Computed values

Compound; Symmetry; Case; experiment; Method; Remark; Result
MgBeC4; Cmmm; -; -; HSE06+BSE; -; index of refraction n at a wavelength of 589 nm accounting for electron-hole attraction 2.314
Co3RuPd4Si4; I-42m; -; -; PET-OMat-S (machine-learned potential); -; V/N 13.4 Å3/atom
wolframite-type gallium niobate; -; -; -; mBJ; doubtful; hole conductivity effective mass (directional harmonic mean) 2.610 m₀
SrMg3SnN4; Cm; -; -; DD-r2SCANH; -; calculated band gap 2.61 eV
ZnTl2SnAs4; I-42m; on the lattice of ZnTl2SnP4; -; HISS; -; calculated band gap 0.58 eV
L12 TiIr3; Pm-3m; -; volume 14.21 Å³/atom (diffraction); mBEEF; -; V/N 13.8 Å3/atom
VCu3; Pm-3m; -; -; SevenNet-0 (machine-learned potential); without LO-TO splitting; highest-frequency Γ mode without LO–TO splitting 266 cm⁻¹
CoBi2O6; P-31m; +2.4% uniaxial strain along [0001]; -; SevenNet-l3i5 (machine-learned potential); -; V/N 13.6 Å3/atom